First-principles data

compound; symmetry; case; theory; remark; result; measured
SiGe; P1; -; HSE06; -; "computed widest gap near the Fermi level 1.060 eV; computed gap between filled and empty levels 1.060 eV"; Si0.5Ge0.5 (alloy, amorphous): optical gap = 1.43 eV (film, hydrogenated a-Si,Ge:H, about 50 at.% Ge, magnetron sputtered, Tauc plot)
(001)-oriented Ni1 Pd2 surface; C2/m, No. 12; 11.6 Å thick; PBEsol; -; magnetic moment 0.50 μB/atom; -
InGa3ScAlN6; R3; neutral N vacancy (next to 3 Ga and 1 In), 24-atom cell, from the pure elements; PET-MAD-S 1.6 (machine-learned potential); -; formation energy 2.17 eV; -
(10-10)-oriented Nb3 Pt2 Ti4 surface; P-3m1, No. 164; 7.7 Å thick; HSE06; -; work function 3.80 eV; -
N2 Sc1 Y1; C2/m, No. 12; neutral yttrium self-interstitial (Y_i), 32-atom cell, chemical potentials of the pure elements; r2SCAN; doubtful; formation energy 7.91 eV; -
ScVO4; P2/c; neutral V-on-Sc antisite, 48-atom cell; HSE06; -; "computed widest gap near the Fermi level 2.302 eV; computed gap between filled and empty levels 2.302 eV; net spin moment of the cell 2 μB; largest spin moment on one atom 1.603 μB"; undoped ScVO4 (I41/amd): optical gap = 3.49 eV (77 K, lowest band of the luminescence excitation spectrum)
SrPd4Bi2; P42/mnm; (100) surface, 12.3 Å film; BEEF-vdW; -; work function 3.55 eV; -
(10-10)-oriented Al7 Zn2 surface; P-31m, No. 162; 12.7 Å thick; HSE06; -; work function 4.13 eV; -
Co2 Zn1 Zr1; P4/mmm, No. 123; -; HISS; -; density of states within about 0.4 eV of the Fermi level 0.201 states/eV per atom; -
Nb1 S6 Se2 W3; Imm2, No. 44; molybdenum-for-tungsten substitution (MoW) (next to 6 S), 1 of 6 replaced; TPSS; doubtful: it includes the strain energy of another functional's geometry; substitution energy -0.20 eV; -
strontium dioxide; Cmcm, No. 63; lanthanum-for-strontium substitution (LaSr), 1 of 12 replaced; r2SCAN; -; "lattice constant a 5.284 Å; lattice constant b 8.122 Å; lattice constant c 4.874 Å; mean distance from the doped site to its 8 nearest neighbours 2.483 Å; change in volume per atom 0.332 %"; -
Fe3 Mn2 Ni2 Pd3; P4mm, No. 99; -; AM05; not the ground state; "density of states within about 0.4 eV of the Fermi level 0.920 states/eV per atom; spin polarisation near the Fermi level -48.74 %; largest spin moment on one atom 3.607 μB"; -